First-principles data

compound, symmetry, case, theory, remark, result, measured
Rb2LiScH6, Fm-3m, -, PBEsol, -, lowest optical phonon at the zone centre (negative if imaginary) 93.10 cm⁻¹, -
Ta2Si, I4/mcm, -, PBEsol, -, volume 15.8 Å³ per atom, -
BeZn3Se4, P-43m, -1.5% uniaxial strain along [001], HSE06, -, theoretical band gap 2.90 eV, -
hexagonal Pd-Au-Ag-In compound Pd2Au3AgIn3, "P-62m, no. 189", external pressure of 5 GPa, vdW-DF3-opt1, -, volume 17.3 Å³ per atom, -
monoclinic hafnium niobium chromium nitride (HfNbCrN3), "C2/c, no. 15", -, HSE06, -, theoretical band gap 0.00 eV, -
L12 TiPt3, "Pm-3m, no. 221", uniaxially strained by -1% along [110], r2SCAN, -, volume 15.0 Å³ per atom, unstrained TiPt3 (Pm-3m): volume = 14.80 Å³/atom (diffraction)
rhombohedral calcium lanthanum manganese oxide (CaLa2MnO6), "R-3, no. 148", -, DD-RSH-CAM, -, net moment 0.30 μB per atom, -
tetragonal Cr-Ni-Pt compound Cr2NiPt5, "I4/mmm, no. 139", -, PET-OMat-S (machine-learned potential), without LO-TO splitting, top optical phonon 223 cm⁻¹, -